Compound & Symmetry & Case & Theory & Result & measured \\
\hline
orthorhombic EuAuIn4 & Cmcm & - & PBE+U & unit-cell edge length a 4.719 Å; unit-cell parameter b 17.36 Å; c 7.665 Å & a = 4.608, b = 17.045, c = 7.546 Å (296 K, diffraction, on the paper's own axes) \\
tetragonal HfCoGa5 & P4/mmm & - & PBE & unit-cell edge length a 4.154 Å; c 6.630 Å; density ρ 8.507 g cm⁻³; average distance from each atom to its closest neighbor 2.578 Å; minimum distance from Co to its nearest neighbors 2.453 Å; maximum first-shell Co–neighbour separation r_max 2.453 Å & - \\
rhombohedral GeSb2SeTe3 & R3m & under biaxial strain of -1.5% in the (0001) plane & rVV10 & unit-cell edge length a 4.225 Å; c 41.96 Å; density ρ 5.974 g cm⁻³; average distance from each atom to its closest neighbor 2.956 Å; minimum distance from Sb to its nearest neighbors 2.865 Å; maximum first-shell Sb–neighbour separation r_max 3.218 Å & - \\
Na3Cl2I & P-3m1 & +2.4% biaxial strain in the (0001) plane & PBE & unit-cell edge length a 4.328 Å; c 10.14 Å; density ρ 2.693 g cm⁻³; average distance from each atom to its closest neighbor 2.980 Å; minimum distance from Na to its nearest neighbors 2.938 Å; maximum first-shell Na–neighbour separation r_max 3.186 Å & - \\
trigonal AlB2N3 & P3m1 & - & rev-vdW-DF2 & unit-cell edge length a 2.621 Å; c 17.66 Å; density ρ 2.864 g cm⁻³; average distance from each atom to its closest neighbor 1.623 Å & - \\
tetragonal Mg2CrAg5C2 & P4/mbm & - & PBE & unit-cell edge length a 9.239 Å; c 3.636 Å & - \\
α-sodium disulfide & - & - & PBE & unit-cell edge length a 7.681 Å; c 5.390 Å; density ρ 1.992 g cm⁻³; average distance from each atom to its closest neighbor 2.525 Å & a = 7.629, c = 5.394 Å (X-ray rotation and powder photographs), density = 2.01 g/cm³ (α, Na2O2 type) \\
hexagonal TbYAl4 & P6/mmm & under biaxial strain of -1.2% in the (11-20) plane & PBEsol & unit-cell edge length a 4.488 Å; c 6.839 Å; density ρ 4.908 g cm⁻³; average distance from each atom to its closest neighbor 2.755 Å; minimum distance from Tb to its nearest neighbors 3.085 Å; maximum first-shell Tb–neighbour separation r_max 3.419 Å & - \\
rhombohedral ordered Sc0.4In0.4Ga0.2N & R3m & under biaxial strain of +0.75% in the (0001) plane & LDA & unit-cell edge length a 3.201 Å; c 38.00 Å; density ρ 6.786 g cm⁻³; average distance from each atom to its closest neighbor 2.220 Å; minimum distance from In to its nearest neighbors 2.289 Å; maximum first-shell In–neighbour separation r_max 2.309 Å & - \\
Hf3TiN4 & C2/m & -0.75% biaxial strain in the (010) plane & PBE & unit-cell edge length a 10.42 Å; unit-cell parameter b 3.192 Å; c 5.464 Å; density ρ 11.86 g cm⁻³; average distance from each atom to its closest neighbor 2.208 Å; minimum distance from Hf to its nearest neighbors 2.199 Å & - \\
rhombohedral In2NAs & R3m & under biaxial strain of -1% in the (0001) plane & PBE & unit-cell edge length a 3.886 Å; c 20.14 Å; density ρ 6.024 g cm⁻³; average distance from each atom to its closest neighbor 2.314 Å; minimum distance from N to its nearest neighbors 2.184 Å; maximum first-shell N–neighbour separation r_max 2.318 Å & - \\
trigonal CuPd2AuSn2 & P-3m1 & - & r2SCAN & unit-cell edge length a 4.630 Å; c 5.537 Å; density ρ 11.48 g cm⁻³; average distance from each atom to its closest neighbor 2.712 Å; minimum distance from Sn to its nearest neighbors 2.683 Å; maximum first-shell Sn–neighbour separation r_max 3.075 Å & - \\